Computed values

Crystal, Symmetry, System, Theory, Remark, Volume [Å³/atom], observed
monoclinic VW2CN2, Cm, under biaxial strain of +3% in the (010) plane, PET-MAD-S 1.6 (machine-learned potential), -, 10.2, -
rhombohedral Sc2SnHfO6, R-3, at 3 gigapascals, PET-OMat-S (machine-learned potential), -, 14.0, -
tetragonal Rb6BiAs, P4/mmm, -, GGA-PBE, -, 44.0, -
GeY3SbS7, P3m1, -, rVV10, -, 24.9, -
aluminium, -, -, r²SCAN, -, 15.9, volume 16.60 Å³/atom (diffraction)
normal spinel magnesium orthostannate, -, at 10 gigapascals, LDA, -, 10.4, -
GaAl2P3, P3m1, -1.5% biaxial strain in the (11-20) plane, PET-OMAD-S (machine-learned potential), -, 19.9, -
rhombohedral Sc3InN4, R-3m, +2.4% uniaxial deformation along [0001], GGA-PBEsol, -, 11.7, -
hexagonal HgGeSe2, P-6m2, -, rVV10, -, 32.4, -
spinel magnesium thioaluminate, -, -, GGA-PBEsol, -, 18.7, MgAl2S4 (Pnma): volume 19.10 Å³/atom (diffraction)
Sn2GeSi, P-4m2, -0.5% uniaxial strain along [110], PET-OMAD-S (machine-learned potential), -, 27.7, -
trigonal GaAl2PAs2, P3m1, under biaxial strain of +2.25% in the (0001) plane, GFN1-xTB (tight binding), -, 22.7, -
β-cobalt monoaluminide, -, -, GGA-PBEsol, -, 11.2, -
hexagonal WMoC2, P63/mmc, -, PET-OMat-S (machine-learned potential), -, 10.5, -
tetragonal Li4VH4, I4/m, -, SevenNet-l3i5 (machine-learned potential), not the ground state; doubtful: it relaxed to a cell whose proportions differ from the given one's by over 8%, 8.3, -
WC-type niobium(III) nitride, -, -, GGA-PBE, -, 10.9, volume 10.44 Å³/atom (diffraction)
rhombohedral B5P3As2, R3m, under biaxial strain of +1% in the (0001) plane, SCAN, -, 12.6, -
Nb2P5, Pnma, -1% biaxial strain in the (001) plane, SevenNet-0 (machine-learned potential), -, 15.9, -
monoclinic Sn4SSe2Te, Pm, -, LDA, -, 26.4, -
LiGaAsCl, I212121, -2% biaxial strain in the (010) plane, GGA-PBE, -, 23.0, -
tetragonal Ga4PAs3, I-42m, -, GGA-PBE, -, 23.0, -
hexagonal TaGe, P63/mmc, "4 GPa, wurtzite starting geometry", vdW-DF-cx, -, 20.9, -
Si, Ia-3, -, SCC-DFTB (tight binding), -, 18.5, volume 18.26 Å³/atom (diffraction)
hexagonal MgSnSeTe, P-6m2, -, r2SCAN+D3(BJ), doubtful, 35.4, -